Computed values

r²SCAN+rVV10 predicts that a sheet of rhombohedral indium(II) selenide (#160) (2 layers thick) has an electron affinity of 4.46 eV. Measurements on InSe (layered, R3m) find an electron affinity of 4.45 eV (few layers).
HSE06@PBE predicts that a (010)-oriented surface of orthorhombic ordered Si0.5Ge0.5O2 (#65) (6.2 Å thick film) has an electron affinity of 5.28 eV.
DFT (PBEsol) predicts that a (110) film of SnPbTe2 (approx. thickness: 10 Å, orientation: {100} (parent cubic basis), substitution: Ge for outermost Sn) has an electron affinity of 4.20 eV.
DFT (PBE) gives a (11-20)-oriented surface of trigonal Cd3MgSe2Te2 (#156) (4.5 Å thick film) an electron affinity of 3.45 eV.
DFT (r2SCAN) gives a (001) film of quicksilver (with a thickness of about 8 Å) an electron affinity of 3.95 eV.
PBE+D3 gives a (100)-oriented surface of tetragonal AlGa2PAs2 (#119) (5.9 Å thick film) an electron affinity of 4.96 eV.
DFT (PBEsol) predicts that a (001)-oriented surface of rutile tin(IV) oxide (8.0 Å thick film) has an electron affinity of 5.87 eV. In the lab, SnO2 (P42/mnm) shows an electron affinity of 4.8 eV.
DFT-LDA gives a sheet of MnSb2F12 (P-1) (1 layer) an electron affinity of 6.63 eV.
HSE06@PBE predicts that a (11-20)-oriented surface of trigonal Al3P2As (#156) (7.8 Å thick film) has an electron affinity of 4.10 eV.
DFT-LDA gives a (11-20)-oriented surface of trigonal HgCdSTe (#156) (8.7 Å thick film) an electron affinity of 4.64 eV.
HSE06@PBE gives a (110)-oriented surface of tetragonal stannic sulfide (#122) (12.2 Å thick film) an electron affinity of 4.66 eV. When SnS2 (P-3m1) is measured, the electron affinity is 4.16 eV (single crystal, 300 K, slight surface contamination, possible band bending, XPS and IPES).
AM05 gives a (11-20)-oriented surface of trigonal GeSi5 (#156) (7.8 Å film with H-terminated surfaces) an electron affinity of 3.45 eV.
HSE06@PBE predicts that a sheet of hexagonal ordered In0.5Ga0.5Se (#186) (1-layer slab) (remark: doubtful) has an electron affinity of 3.95 eV.
DFT (r2SCAN) gives a (11-20)-oriented surface of trigonal AlGa2As3 (#156) (10.2 Å thick film) an electron affinity of 4.22 eV.
hybrid DFT (HSE06) gives a (110)-oriented surface of chalcopyrite-type copper indium ditelluride (6.5 Å thick film) an electron affinity of 4.43 eV.
HSE06@PBE gives a (001)-oriented surface of orthorhombic Ge2Si (#63) (9.9 Å film with H-terminated surfaces) an electron affinity of 3.64 eV.